1. monoclinic K4V2O7 in C2: r²SCAN cell volume per atom 17.3 Å^3/atom
2. orthorhombic YH2Cl in Cmcm: r2SCAN+rVV10 cell volume per atom 14.4 Å^3/atom
3. LuZnGaO4 in R3m: HSE06 cell volume per atom 12.0 Å^3/atom
4. cubic GdRu4Sn3 in Im-3m: r²SCAN cell volume per atom 17.1 Å^3/atom
5. Na2AuIn in Cmcm: r²SCAN cell volume per atom 24.8 Å^3/atom
6. Ba2FeTiO6 in R-3m: r²SCAN cell volume per atom 13.4 Å^3/atom
7. tetragonal Ca5Pt2Bi in I4/mcm: r²SCAN cell volume per atom 28.2 Å^3/atom
8. cubic K3Bi in Fm-3m: r2SCAN+rVV10 cell volume per atom 38.8 Å^3/atom; vs lab value: K3Bi (P63/mmc): volume = 45.17 Å³/atom (diffraction)
9. Na2NiCrF7 in Imma: r2SCAN+U cell volume per atom 12.3 Å^3/atom; vs lab value: volume = 12.37 Å³/atom (diffraction)
10. tetragonal CsRbI2 in P4/mmm: r²SCAN cell volume per atom 46.2 Å^3/atom
11. triclinic CoNbCl6 in P1: r2SCAN+U+rVV10 cell volume per atom 24.1 Å^3/atom
12. tetragonal BaMgTaN3 in I4mm: r²SCAN cell volume per atom 14.5 Å^3/atom
13. trigonal GeAs4Te7 in P-3m1: vdW-DF-cx cell volume per atom 27.0 Å^3/atom
14. monoclinic Pt3O4F4 in C2/m: r2SCAN+D4 cell volume per atom 12.3 Å^3/atom
15. CaMg2F6 in P-31m: HSE06 cell volume per atom 12.6 Å^3/atom
16. LiBO2 in P21: HSE06 cell volume per atom 9.6 Å^3/atom; vs lab value: LiBO2 (P21/c): volume = 9.26 Å³/atom (diffraction)
17. monoclinic ScOF: r2SCANh cell volume per atom 11.4 Å^3/atom; vs lab value: volume = 11.46 Å³/atom (diffraction)
18. orthorhombic RbAlTi2O6 in Cmcm: r2SCAN+rVV10 cell volume per atom 13.3 Å^3/atom
19. tetragonal LiCoPdF6 in P42nm: r²SCAN cell volume per atom 11.6 Å^3/atom
20. orthorhombic Zr3NbCo2 in Fmm2: GGA-PBE cell volume per atom 17.5 Å^3/atom
21. tetragonal CsCuMoSe4 in I-4: r2SCAN+rVV10 cell volume per atom 28.4 Å^3/atom
22. monoclinic NiO(OH) in P21/m: r2SCAN+U cell volume per atom 8.6 Å^3/atom
23. monoclinic TlAg2(CN)3 in Cm: r²SCAN cell volume per atom 20.1 Å^3/atom
24. Li2Co5F12 in P-1: GGA-PBE cell volume per atom 11.6 Å^3/atom
25. monoclinic LiSbSiO5 in Cc: r²SCAN cell volume per atom 11.5 Å^3/atom
26. Ba2CoN2 in I4/mmm: GGA-PBE cell volume per atom 21.5 Å^3/atom
27. tetragonal VOF3 in I-4: r²SCAN cell volume per atom 13.3 Å^3/atom; vs lab value: VOF3 (P21/c): volume = 13.02 Å³/atom (183 K, diffraction)
28. cubic Ca4Rh7As6 in Im-3m: GGA-PBE cell volume per atom 17.4 Å^3/atom
29. BaMgIr2Si in P4/nmm: GGA-PBE cell volume per atom 20.0 Å^3/atom
30. monoclinic P3N3Br8Cl2 in Cm: r2SCAN+D4 cell volume per atom 29.8 Å^3/atom
31. tetragonal SrPbBr4 in I41/amd: r2SCAN+rVV10 cell volume per atom 32.8 Å^3/atom
32. FeAl2O4 spinel: r²SCAN cell volume per atom 9.6 Å^3/atom; vs lab value: volume = 9.69 Å³/atom (diffraction)